ScBa2SbO6 in P4/mmm, no. 123, neutral v_O defect (next to 2 Sb), 40-atom host supercell
functional: hybrid DFT (HSE06)
calculated largest spacing between adjacent energy levels near the Fermi level: 1.907 eV
calculated ε(lowest unoccupied) − ε(highest occupied): 1.907 eV
measured: undoped ScBa2SbO6 (Fm-3m): band gap 4.2 eV (powder, diffuse reflectance)

indium gallium scandium oxide InGaSc2O6 in Cm, no. 8
functional: DFT-PBE
me*: 0.45 m₀

α-Si3N4 in P31c, neutral N vacancy (site 3 of 4), 28-atom cell
functional: DFT-PBE
average nearest-neighbor outward relaxation at the defect site: -0.077 Å
displacement d_max of the most displaced host atom: 0.219 Å

HgCdPI in Pmm2, no. 25, Al_Hg defect, doped with 12.5% aluminum
functional: DFT-PBEsol
lattice parameter along the a axis: 4.409 Å
b-axis lattice constant: 4.479 Å
lattice parameter c: 6.345 Å
average distance from the dopant site to its 2 nearest neighbors: 2.334 Å
volumetric strain based on volume per atom: -0.360 %

ordered In0.75Ga0.25N in R3m, no. 160, neutral v_N defect (site 1 of 4), 32-atom host supercell
functional: DFT-PBEsol
average nearest-neighbor outward relaxation at the defect site: -0.069 Å
displacement d_max of the most displaced host atom: 0.074 Å

(10-10)-oriented alpha-trilithium nitride surface, 9.4 Å thin film
functional: DFT-PBEsol
electron affinity χ: 1.94 eV

GeBi2Te4, Br_Te defect (next to 6 Bi) in a sheet, doped with 6.25% bromine, biaxially strained in-plane by +3%
functional: DFT (LDA)
remark: doubtful: the moment doesn't fit the electron count, so bands are partly filled on this k-mesh
M_tot per cell: 0.554 μ_B
maximum atom-resolved spin moment: 0.060 μ_B

barium zirconium titanium oxide Ba2ZrTiO6 in P4mm, no. 99
functional: DFT-PBE
calculated largest spacing between adjacent energy levels near the Fermi level: 2.323 eV
calculated ε(lowest unoccupied) − ε(highest occupied): 2.323 eV
measured: Ba2ZrTiO6 (alloy, Pm-3m): band gap 3.3 eV (diffuse reflectance)

silver magnesium gallium sulfide AgMg2GaS4 in Pmn2_1, no. 31
functional: DFT-PBEsol
calculated largest spacing between adjacent energy levels near the Fermi level: 2.161 eV
calculated ε(lowest unoccupied) − ε(highest occupied): 2.161 eV

zirconium(III) chloride in P6_3/mcm, no. 193
functional: DFT (r2SCAN)
remark: doubtful
mean density of states in a window of roughly ±0.4 eV centred on EF: 0.259 states/eV per atom

ordered Mg0.5Zn0.5 in Pmma, no. 51
functional: DFT (r2SCAN)
bulk elastic modulus: 58 GPa

lithium titanium phosphide Li5TiP3 in P-1, no. 2, neutral Li_Ti defect, 36-atom host supercell
functional: DFT-PBEsol
average nearest-neighbor outward relaxation at the defect site: 0.212 Å
displacement d_max of the most displaced host atom: 0.236 Å

InPb in R-3m, (11-20) surface, 3.5 Å film
functional: DFT-PBE
surface energy γ: 0.39 J m-2

Li2AgSn intermetallic in Fm-3m, no. 225, neutral Ag_Sn defect, relative to the pure elements, supercell of 32 atoms
functional: LAK
remark: doubtful: it includes the strain energy of another functional's geometry
defect formation enthalpy ΔHf: 0.12 eV

ordered TaS0.5Se1.5 in P3m1, no. 156, Br_Se defect (site 3 of 3), 1 of 12 replaced
functional: DFT (r2SCAN)
remark: doubtful: it includes the strain energy of another functional's geometry
substitution energy: -0.54 eV

InGaP2 in P3m1, neutral In-on-P antisite (next to 3 Ga and 1 In), 36-atom cell, from the pure elements
functional: r²SCAN+D4
remark: doubtful
defect formation enthalpy ΔHf: 2.77 eV

LN, (0001) thin film, ≈9-Å-thick layer
functional: HSE06@PBE
electron affinity χ: 1.87 eV

tetragonal WSi2 in I4/mmm, (110) surface, 6.8 Å film
functional: r²SCAN+SOC
work function φ: 4.32 eV
measured: WSi2 (I4/mmm): work function 4.7 eV (300 K)

HfNbS4 in P-3m1, Sb substituting for Nb, 1 in 4
functional: PBE+D3(BJ)
lattice parameter along the a axis: 3.560 Å
lattice parameter c: 11.38 Å
average distance from the dopant site to its 6 nearest neighbors: 2.609 Å
volumetric strain based on volume per atom: 4.414 %

LuThAl6 intermetallic in P-6m2, no. 187, (11-20) slab, 15.7 Å thin film
functional: r²SCAN+D3(BJ)-ATM
calculated energy gap: 0.00 eV

Na4ZrCO6 in C2, (100) surface, 14.0 Å film
functional: DFT-PBE
ionization potential: 4.42 eV

ordered Al0.5Ga0.5N in P3m1, no. 156, neutral H_i defect, 36-atom host supercell
functional: DFT (LDA)
displacement d_max of the most displaced host atom: 0.509 Å

LaBC in I4mm, (100) surface, 9.9 Å film
functional: LDA+SOC
calculated energy gap: 0.26 eV

(110)-oriented CsCl-type nickel monoaluminide surface, 6.1 Å thin film
functional: DFT-PBEsol
mean density of states in a window of roughly ±0.2 eV centred on EF: 0.517 states/eV per atom